Calculated properties

MgCdS2 (space group I-42d); PET-OMAD-S (machine-learned potential) (remark: without LO-TO splitting); highest-frequency Γ mode without LO–TO splitting 346 cm^-1
plattnerite (PbO₂), +1.5% [100] uniaxial strain; SOGGA (remark: doubtful: the cells may differ in a second way, such as a distortion that only some of them made, so their differences needn't come from the stated change; without LO-TO splitting); highest-frequency Γ mode without LO–TO splitting 614 cm^-1 [measured: unstrained PbO2 (P42/mnm): highest zone-centre phonon 653 cm⁻¹ (Raman)]
rhombohedral AlNb₂N (space group R3̄m, No. 166); DFT (PBEsol) (remark: without LO-TO splitting); highest-frequency Γ mode without LO–TO splitting 598 cm^-1
FeGa (space group Pm-3m); SevenNet-0 (machine-learned potential) (remark: without LO-TO splitting); highest-frequency Γ mode without LO–TO splitting 159 cm^-1